With DFT-PBE, we obtain for an isolated sheet of ordered AlSe₀.₅S₀.₅ a calculated bandgap energy of 2.03 eV.

With MS2, we obtain for the (010) surface of Ga2AlP3 (Imm2) (5.8 Å film) a VBM depth below vacuum of 5.77 eV.

With DFT (r2SCAN), we obtain for a neutral Zn vacancy in zinc-blende ZnS (F-43m) (32-atom cell, S-rich) (remark: doubtful: it includes the strain energy of another functional's geometry) an energy of formation of 2.53 eV.

Calculations on La substituting for Ba in Ba2SrO3 (P-3m1) (25% La) with hybrid DFT (HSE06) (remark: doubtful: the moment doesn't fit the electron count, so bands are partly filled on this k-mesh) yield a calculated largest eigenvalue gap in the neighborhood of the Fermi level of 2.847 eV, a calculated occupied-unoccupied gap of 0.000 eV, a net spin magnetization integrated over the cell of 0.503 Bohr magnetons and a maximum local spin moment of 0.045 Bohr magnetons.

Calculations on the (100) facet of ordered Hf₀.₅Ti₀.₅GaAs (C2) (film 8.9 angstroms in thickness) with DFT-PBE yield a calculated bandgap energy of 0.00 eV.

With revPBE, we obtain for the (112̄0) facet of AlGa₂AsSb₂ (P3m1) (film 6.5 angstroms in thickness) an electron affinity χ of 4.40 eV.

With DFT-PBEsol, we obtain for the (112̄0) facet of LaAgO₂ (lanthanum silver oxide) (R3̄m) (film 7.6 angstroms in thickness) a VBM depth below vacuum of 4.26 eV.

Calculations on ordered Ge₁.₅Si₁.₅N₄ (R3̄m) with DFT (r2SCAN) yield a calculated bandgap energy of 3.14 eV.

With PET-OMat-S (machine-learned potential), we obtain for a neutral vacant Se site (site 2 of 2) in ordered K₀.₅Na₀.₅LiSe (P4mm) (24-atom host supercell, chemical potentials taken from the elemental phases) an energy of formation of 4.19 eV.

Calculations on the (112̄0) facet of La₂SbBi (R3̄m) (film 6.9 angstroms in thickness) with DFT-PBE yield a density of states N(E) averaged over approximately EF ± 0.2 eV of 0.517 states/eV per atom.

With DFT-PBEsol, we obtain for TaWMo2P4 (Amm2) a B0 of 236 GPa.

Calculations on ZrGeSi₂N₄O₂ (P1) with DFT (LDA) yield a directionally averaged hole effective mass (harmonic mean) of 2.946 mₑ.

Calculations on the (112̄0) facet of R8 Sn (18.3 Å layer with hydrogen surface passivation) with RPBE+D3 (remark: doubtful) yield a WF of 4.12 eV.

With RPBE, we obtain for the (100) facet of orthorhombic SnAg₃ (film 4.9 angstroms in thickness) a density of states N(E) averaged over approximately EF ± 0.2 eV of 0.537 states/eV per atom.

As measured, bulk PtRb2I6 (Fm-3m) has a band gap of 1.33 eV (powder). With DFT (LDA), we obtain for the (111) facet of vacancy-ordered double perovskite PtRb₂I₆ (film 6.4 angstroms in thickness) a calculated bandgap energy of 0.75 eV.

Calculations on TiZrHfSiO₈ (P2) with DFT-PBEsol yield a D_calc of 5.516 g/cm³, a nearest-neighbor distance averaged over all atoms of 1.879 Å, a unit cell dimension a of 5.370 Å, a lattice parameter b of 5.409 Å, a lattice constant c of 5.563 Å and a β (conventional cell) of 118.1 degrees.